Relaxed structures from a DFT study of Au on Zn's site in ZnInGaO4 (R3m)

They can include metastable forms and reference structures, such as a clean host or a free molecule. Learned potentials proposed many of the starting structures, and made any amorphous part.

A periodic cell (AuGa9In9O36Zn8, atomic moments summing to 0.9 μB), relaxed in r2SCAN with forces of up to 0.10 eV/Å left:
63
Lattice="-4.966 -8.6013 0 4.966 -8.6013 0 -1.6553 -4.7785 8.5883" pbc="T T T"
Zn -0.01 -11.463 0.025
Au 4.659 -8.423 0.047
O 1.665 -6.696 0.545
O 0.085 -14.983 0.599
O -1.68 -12.416 0.559
O 1.665 -12.43 0.563
O 3.087 -9.786 0.6
O -3.162 -9.645 0.602
O -0.02 -9.539 0.559
O -1.638 -6.687 0.568
O 0.005 -3.841 0.568
O -0.067 -17.163 2.332
Ga 0.009 -15.219 2.542
O -1.671 -14.327 2.524
Ga -1.664 -12.415 2.516
Ga 1.654 -12.422 2.519
O -0.002 -11.466 2.466
Ga -3.305 -9.56 2.486
Ga -0.012 -9.552 2.516
Ga 3.253 -9.599 2.542
O 1.641 -8.589 2.523
Ga -1.636 -6.682 2.539
Ga 1.659 -6.691 2.532
O 0.017 -5.744 2.501
Ga 0.004 -3.843 2.54
O 1.692 -14.325 2.605
O -3.327 -11.486 2.578
O 3.321 -11.504 2.606
O -1.649 -8.578 2.578
O -3.373 -9.52 4.429
O -1.645 -18.122 4.465
O -3.316 -15.289 4.492
O -0.025 -15.318 4.466
O -4.973 -12.458 4.496
O -1.639 -12.421 4.471
O 1.609 -12.397 4.473
O 0.005 -9.572 4.47
O -1.63 -6.666 4.496
In -1.672 -14.33 5.547
In 1.634 -14.33 5.485
In -3.316 -11.461 5.482
In 3.296 -11.448 5.484
In -1.663 -8.6 5.481
In 1.644 -8.591 5.547
In -0.019 -17.194 5.578
In -0.013 -11.459 5.566
In 0 -5.733 5.592
O -1.714 -4.742 6.546
O -1.667 -16.238 6.632
O -3.312 -13.353 6.599
O -0.012 -13.388 6.595
O -4.964 -10.515 6.569
O -1.689 -10.492 6.591
O 1.657 -10.497 6.596
O -0.022 -7.657 6.599
O -3.308 -7.645 6.568
Zn -4.859 -10.472 8.514
Zn -3.294 -7.76 8.513
Zn -3.32 -13.371 8.559
Zn -0.039 -13.381 8.557
Zn -1.639 -10.524 8.567
Zn 1.636 -10.478 8.557
Zn -0.014 -7.645 8.56
